Benchmark for NaZnP (P4/nmm)

### Lattice constant a
| source | value | notes |
|---|---|---|
| DFT (r2SCAN) | 4.028 Å | calculated |
| DFT-PBEsol | 4.006 Å | calculated |
| measured | 4.066 Å | - |